{"compound": "STe₅Zn₆", "space_group": "P4̄m2, tetragonal", "method": "Stillinger-Weber (force field)", "second-order elastic constant C44 [GPa]": 27.14, "Voigt-Reuss-Hill Poisson ratio ν_VRH": 0.330, "polycrystalline longitudinal sound velocity [km s⁻¹]": 4.134, "polycrystalline shear wave velocity [km s⁻¹]": 2.083, "elastic-constant Debye temperature T_D [K]": 232.2}
{"compound": "zinc-blende tantalum monocarbide", "method": "PBE", "density of states N(E) averaged over approximately E_F ± 0.2 eV [states/eV per atom]": 0.368, "⟨v_F⟩ [10⁵ m/s]": 6.793}
{"compound": "wurtzite zinc(II) selenide", "system": "(0001) biaxial strain, ε = +1.5%", "method": "PBE", "relative change in the (0001) interplanar spacing [%]": -0.796}
{"compound": "rock-salt TiC", "space_group": "Fm-3m", "method": "revTPSS", "density of states N(E) averaged over approximately E_F ± 0.2 eV [states/eV per atom]": 0.147}
{"compound": "PdNiSi2", "space_group": "Pmn21", "system": "-2.4% uniaxial strain along [010]", "method": "PET-MAD-S 1.6 (machine-learned potential)", "V/N [Å³ per atom]": 13.4}
{"compound": "BaLi₂Se₂", "space_group": "I4/mmm, tetragonal", "method": "LDA", "lowest Γ-point phonon frequency excluding acoustic modes (imaginary reported as negative) [cm^-1]": 77.11}
{"compound": "BiGe₂SbTe₅", "space_group": "Cm, monoclinic", "system": "(010) biaxial strain, ε = +3%", "method": "PBE", "maximum first-shell Te–neighbour separation r_max [Å]": 3.693, "relative change in the (010) interplanar spacing [%]": -0.267}
{"compound": "ordered GaSe₀.₂₅S₀.₇₅", "system": "freestanding sheet, ε_yy = +1.6%, other strain components zero, y in-plane and ⊥ shortest lattice vector", "method": "r²SCAN+D3(BJ)", "remark": "doubtful", "ionization potential (IP) [eV]": 6.38}
{"compound": "A15 Mo3Ga", "space_group": "Pm-3n", "method": "PBE", "computed VBM–CBM gap [eV]": 0.00, "experiment": "band gap 0 eV (a metal, no gap)"}
{"compound": "Cs₂O₃Pb", "space_group": "Cmcm, orthorhombic", "system": "(001) biaxial strain, ε = +3%", "method": "PBEsol", "V/N [Å³ per atom]": 23.2}
{"compound": "Ge₂TaZr", "space_group": "Cmmm, orthorhombic", "system": "external pressure of 5 GPa", "method": "r²SCAN", "density of states N(E) averaged over approximately E_F ± 0.2 eV [states/eV per atom]": 0.388, "⟨v_F⟩ [10⁵ m/s]": 5.848}
{"compound": "Cd₂MgTe₄Zn", "space_group": "I4̄, tetragonal", "method": "PBE", "elastic-constant Debye temperature T_D [K]": 176.5}
{"compound": "Cu₂Nb₄O₁₁", "space_group": "C2/m, monoclinic", "method": "r²SCAN+rVV10", "remark": "doubtful", "hole effective mass (harmonic mean over directions) [mₑ]": 3.139}
{"compound": "K₂NbO₆Ta", "space_group": "R3m, rhombohedral", "system": "(0001)-plane biaxial strain: -2.25%, cell clamped out of plane", "method": "PBEsol", "remark": "doubtful: the cell may not be fully relaxed", "computed VBM–CBM gap [eV]": 1.92, "experiment": "unstrained KTa0.5Nb0.5O3 (alloy): band gap 3.6 eV"}
{"compound": "AgCoPtRu", "space_group": "Pmmm, orthorhombic", "system": "external pressure of 3 GPa", "method": "PBEsol", "magnetization M [μB per atom]": 0.79}
{"compound": "Eu6Ag6As17", "space_group": "I-43m", "method": "PBE+U", "E_form [eV/atom]": -0.44}
{"compound": "O₁₀Sn₃Ti₂", "space_group": "Cmmm, orthorhombic", "system": "[001], [010] shear strain component = +3%", "method": "r²SCAN", "computed VBM–CBM gap [eV]": 2.10}
{"compound": "Zr5TiN6", "space_group": "Pmmm", "system": "-3% biaxial strain in the (001) plane, other dimensions held", "method": "r²SCAN", "density of states N(E) averaged over approximately E_F ± 0.4 eV [states/eV per atom]": 0.320, "strain-induced change in total energy [meV/atom]": 45.70, "average in-plane stress (tensile positive) [GPa]": -22.18}
{"compound": "rhombohedral bismuth triselenide", "method": "PBE+D3(BJ)", "second-order elastic constant C33 [GPa]": 45.70, "second-order elastic constant C44 [GPa]": 28.66, "Voigt-Reuss-Hill Poisson ratio ν_VRH": 0.243}
{"compound": "ilmenite magnesium metastannate", "method": "GW (G₀W₀@PBEsol)", "computed E_g^dir [eV]": 4.746}
{"compound": "ordered Sn₀.₅Si₀.₅O₂", "space_group": "Cmmm, orthorhombic", "system": "(100) biaxial strain, ε = -4.5%", "method": "GW (G₀W₀@LDA)", "computed E_g^dir [eV]": 5.160}
{"compound": "Ru2GeSi", "space_group": "P21", "system": "-1% biaxial strain in the (001) plane", "method": "PW91", "remark": "doubtful: the gap is so narrow that the bands may be crossed or inverted", "computed VBM–CBM gap [eV]": 0.08, "experiment": "unstrained RuSi0.5Ge0.5 (alloy, P213): band gap 0.2 eV (electrical transport)"}
{"compound": "cubic perovskite SrNbO3", "space_group": "Pm-3m", "system": "-2.4% biaxial strain in the (001) plane", "method": "PBEsol", "computed VBM–CBM gap [eV]": 0.00}
{"compound": "cubic perovskite lead zirconium oxide", "system": "initial space group: Pm-3m", "method": "revTPSS", "E_form [eV/atom]": -2.46}
{"compound": "HfN₂Nb", "space_group": "P4/mmm, tetragonal", "method": "rev-vdW-DF2", "computed VBM–CBM gap [eV]": 0.00}
{"compound": "Nb₃O₈Zr", "space_group": "Cmmm, orthorhombic", "system": "(010) biaxial strain, ε = +3.6%", "method": "PBEsol", "remark": "doubtful: the average over energy may be far from the value at the Fermi level itself, and can even change the other way", "density of states N(E) averaged over approximately E_F ± 0.4 eV [states/eV per atom]": 0.802}
{"compound": "SSe₅Sn₃", "system": "freestanding sheet, ε_biax = +2% in plane", "method": "PET-OMAD-S (machine-learned potential)", "strain-induced change in total energy [meV/atom]": 7.593, "mean in-plane 2D stress (positive = tensile) [N/m]": 1.407}
{"compound": "ordered ZnTe₀.₂₅Se₀.₇₅", "space_group": "P4̄3m, cubic", "method": "HSE06@PBE", "computed VBM–CBM gap [eV]": 2.05}
{"compound": "ordered In₀.₅Ga₀.₅Se", "system": "freestanding sheet", "method": "r²SCAN+SOC", "remark": "doubtful", "ionization potential (IP) [eV]": 6.00}
{"compound": "ordered Cd₀.₅Zn₀.₅F₂", "system": "freestanding sheet, +3.6% uniaxial strain along the shortest lattice vector, other dimensions fixed", "method": "PBE+SOC", "computed VBM–CBM gap [eV]": 3.94}
{"compound": "barium calcium tungstate (Ba₂CaWO₆)", "space_group": "I4/m, tetragonal", "system": "(110) biaxial strain, ε = +1.2%", "method": "PBE", "V/N [Å³ per atom]": 15.4, "experiment": "unstrained Ba2CaWO6 (I4/m): volume 14.81 Å³/atom (diffraction)"}
{"compound": "CsI₂NaO₈", "space_group": "R3̄m, rhombohedral", "method": "PBEsol", "remark": "doubtful", "average nearest-neighbor distance [Å]": 1.952}